DFT results

- SiZrCN (P4/mmm): PET-OMAD-S (machine-learned potential) lowest zone-centre optic mode frequency (negative when imaginary) -263.2 cm^-1
- VSeO4 (P21/c): r²SCAN highest spin moment of any atom 1.060 Bohr magnetons
- NbTaHfN3 (Imm2), +3.6% uniaxial strain along [001]: PET-OMat-S (machine-learned potential) V/N 11.4 Å3/atom
- TiTaO4 (Cmmm): SCAN magnetization M 0.13 μB per atom
- SnGe5N8 (R-3m), -2.4% biaxial strain in the (11-20) plane, other dimensions held: HSE06@PBE computed smallest direct gap 2.924 eV
- nickel (Ni): r²SCAN elastic modulus C12 172.0 GPa, elastic modulus C44 146.9 GPa, highest spin moment of any atom 0.776 Bohr magnetons, isotropic Poisson ratio (VRH) 0.286, v_L (polycrystal) 6.264 km s⁻¹, shear sound speed (polycrystalline) 3.428 km s⁻¹; vs experiment: C12 147.3 GPa (cubic, single crystal, 298 K), C44 131.7 GPa (0 K), ordered moment 0.6 μB (for Ni, reduced to saturation at 0 K), Poisson's ratio 0.31 (fcc), longitudinal speed of sound 5.63 km/s (293 K, isotropic solid), transverse speed of sound 2990 m/s
- palladium disulfide (PdS2) (Pa-3), on the lattice of PdSe2: WC computed band gap 0.00 eV; vs experiment: unstrained PdS2 (Pbca): band gap 0.7 eV
- HfMnGa2 (Cmmm): PET-OMat-S (machine-learned potential) formation energy from the elements -0.25 eV/atom
- ZrHf3O8 (P-4m2): PBEsol cell length a 3.561 Å, lattice parameter c 10.29 Å, density ρ 9.611 g/cm³, ⟨d_NN⟩ 2.062 Å
- rock salt tungsten mononitride: PBEsol mean density of states in a window of roughly ±0.2 eV centred on E_F 0.627 states/eV per atom, energy per atom referenced to the WC-type structure 397.2 meV/atom
- Co4InTl (P-6m2): LDA magnetization M 0.62 μB per atom
- AlGaP2 (R3m), -3% uniaxial strain along [1-100]: PET-OMAD-S (machine-learned potential) strain energy E_s 6.739 meV/atom, longitudinal stress in uniaxial tension (+) or compression (−) -3.493 GPa
- Sb4SeTe5, sheet, +0.5% biaxial strain in its plane: RPBE CBM depth below vacuum 4.12 eV
- ReMo3S7Te (Cm): revTPSS mean density of states in a window of roughly ±0.4 eV centred on E_F 0.228 states/eV per atom
- MoSeTe, nanosheet: PBEsol (remark: doubtful) ionisation energy 5.53 eV
- Heusler InFeCo2: PBE average v_F 5.255 10⁵ m/s, VRH shear modulus G 64.06 GPa, Young's modulus (Voigt–Reuss–Hill average) 169.6 GPa, elastic modulus C11 210.4 GPa, elastic modulus C12 134.9 GPa, elastic modulus C44 91.31 GPa